formula & symmetry & system & method & remark & result & measured \\
\hline
tetragonal SnZrSr$_{2}$O$_{6}$ & P4/m & - & MACE-MPA-0 (machine-learned potential) & - & G$_{H}$ 83.43 GPa; Hill-averaged Young's modulus 208.8 GPa; elastic constant C$_{11}$ 225.1 GPa; elastic constant C$_{12}$ 88.51 GPa; elastic constant C$_{13}$ 86.90 GPa; elastic constant C$_{33}$ 292.8 GPa & - \\
hexagonal PbMgLi$_{2}$ & P6$_{3}$/mmc & - & PBE & - & V/N 22.8 A^3/atom & PbMgLi2 (Fm-3m): volume = 19.49 Å³/atom (diffraction) \\
monoclinic GaInN$_{2}$ & Cm & -0.5% [010] uniaxial strain & GFN1-xTB (tight binding) & - & V/N 14.9 A^3/atom & - \\
MnFe3 & Pm-3m & +1.5% biaxial strain in the (001) plane, other dimensions held & r2SCAN & doubtful & density of states within about 0.2 eV of the Fermi energy 1.532 states/eV per atom; Fermi-surface average of v$_{F}$ 2.806 10⁵ m/s & - \\
rhombohedral CoLiOSe & R3m & - & PBEsol & - & V/N 12.4 A^3/atom & - \\
Li2Mn5Si4O14 & P1 & - & PBE+U & - & maximum local spin moment 4.630 μ_B & - \\
WReSe4 & P21/m & at 6 GPa & PBE+D3(BJ) & - & largest W–ligand distance in the first coordination shell 2.772 Å; volume strain ε$_{V}$ -8.309 % & - \\
tetragonal Fe$_{2}$CuScS$_{4}$ & P4/mmm & - & PBEsol & - & net spin moment 0.56 μB per atom & - \\
C & - & isolated sheet, uniaxial strain ε$_{yy}$ = -0.5%, y in-plane and ⊥ shortest lattice vector & PBE & - & calculated E$_{gap}$ 0.00 eV & - \\
monoclinic NbYO$_{4}$ & P2/c & (010)-plane biaxial strain: +1.5%, cell clamped out of plane & HSE06@PBE & - & calculated minimum direct energy gap 5.701 eV & unstrained NbYO4 (C2/c): band gap = 4.1 eV (powder, absorption edge and luminescence excitation) \\
trigonal Al$_{2}$InAs$_{3}$ & P3m1 & (0001)-plane biaxial strain: -3%, cell clamped out of plane & GLLB-SC & - & calculated E$_{gap}$ 1.65 eV & - \\
Ge2N2O & Cmc21 & - & PBEsol & - & cell parameter a 9.345 Å; b-axis length 5.785 Å; c lattice constant 5.129 Å; ρ 4.534 g/cm3; average nearest-neighbor distance ⟨d$_{NN}$⟩ 1.791 Å; minimum first-shell coordination distance d$_{min}$ of O 1.768 Å & a = 9.312, b = 5.755, c = 5.105 Å (diffraction, on the paper's own axes) \\
rhombohedral Zr$_{5}$C$_{2}$N$_{3}$ & R-3m & - & rVV10 & doubtful: it includes the strain energy of another functional's geometry & enthalpy of formation -1.48 eV/atom & - \\
In2NP & R3m & - & PBEsol & - & density of states within about 0.2 eV of the Fermi energy 0.130 states/eV per atom & - \\
monoclinic Pt$_{2}$TaTe$_{6}$ & C2/m & 3 GPa & r2SCAN+D3(BJ) & - & cell parameter a 20.37 Å; b-axis length 3.911 Å; c lattice constant 5.666 Å; ρ 9.835 g/cm3; average nearest-neighbor distance ⟨d$_{NN}$⟩ 2.699 Å; minimum first-shell coordination distance d$_{min}$ of Ta 2.748 Å & - \\
Si2N2O & Cmc21 & - & WC & - & hole eff. mass (directional harmonic avg.) 2.071 mₑ & - \\
orthorhombic SnGeO$_{4}$ & Cmmm & +0.75% [010] uniaxial strain & PBE & - & E$_{strain}$ 0.572 meV/atom; uniaxial tensile stress (negative in compression) 2.616 GPa & - \\
BiRuLa2O6 & R3 & - & WC & - & spin polarization near E$_{F}$ -99.33 %; maximum local spin moment 0.610 μ_B & - \\
cubic PdSe & F-43m & - & PBEsol & - & ρ 6.984 g/cm3; average nearest-neighbor distance ⟨d$_{NN}$⟩ 2.428 Å; cell parameter a 5.607 Å; closest interatomic contact involving palladium 2.428 Å & PdSe (P42/m): density = 7.8 g/cm³ \\
rhombohedral Ni$_{3}$RuGeSi$_{3}$ & R3 & - & MACE-MPA-0 (machine-learned potential) & - & enthalpy of formation -0.44 eV/atom & - \\
trigonal GaAlCu$_{2}$O$_{4}$ & P-3m1 & -2% (0001) biaxial strain & PBE & - & V/N 10.5 A^3/atom & - \\
MoS$_{2}$ & - & isolated sheet, biaxially strained in plane by +1% & non-SCC DFTB+LJ (tight binding) & - & lowest zone-centre optic mode frequency (negative when imaginary) 480.7 cm⁻¹ & - \\
TeMoO6 & - & sheet & PBEsol & without LO-TO splitting & maximum zone-center phonon frequency (no LO-TO splitting) 1025 cm⁻¹ & - \\
Ba4PbO5 & I4/mmm & - & WC & - & calculated E$_{gap}$ 1.12 eV & - \\
Ti2Ni2AlP & R3m & - & r2SCAN & - & enthalpy of formation -0.75 eV/atom & - \\
monoclinic AlGaP$_{2}$ & Cm & - & PBEsol & - & hole eff. mass (directional harmonic avg.) 0.338 mₑ & - \\
tetragonal NbAs & I4$_{1}$md & +3.6% [001] uniaxial strain & PBEsol & - & V/N 17.4 A^3/atom & unstrained NbAs (I41md): volume = 17.39 Å³/atom (diffraction) \\
orthorhombic Zn$_{2}$MgO$_{3}$ & Cmc2$_{1}$ & - & PBEsol & doubtful: the differences between the cells may be largely numerical noise or rounding & hole eff. mass (directional harmonic avg.) 0.751 mₑ & - \\
orthorhombic SnNiAg$_{2}$ & Pmm2 & +4.5% (001) biaxial strain & PBEsol & - & cell parameter a 4.747 Å; b-axis length 6.169 Å; c lattice constant 4.558 Å; ρ 9.782 g/cm3; average nearest-neighbor distance ⟨d$_{NN}$⟩ 2.719 Å; minimum first-shell coordination distance d$_{min}$ of Ni 2.709 Å & - \\
CuPt-ordered InGaAs2 & R3m & - & HSE06 & - & calculated minimum direct energy gap 0.479 eV & Ga0.5In0.5As (alloy, F-43m): band gap = 0.72 eV (polycrystal, 300 K, direct, n = 5e16 to 2.5e18 cm-3, photoconductivity) \\
rhombohedral Tc$_{4}$MgO$_{8}$ & R-3m & - & SevenNet-l3i5 (machine-learned potential) & - & lowest zone-centre optic mode frequency (negative when imaginary) -291.5 cm⁻¹ & - \\
tetragonal Hf$_{2}$CSe$_{2}$ & I4/mmm & lattice parameters set to Hf$_{2}$CS$_{2}$ values & r2SCAN+D3(BJ) & doubtful & density of states within about 0.2 eV of the Fermi energy 0.088 states/eV per atom & - \\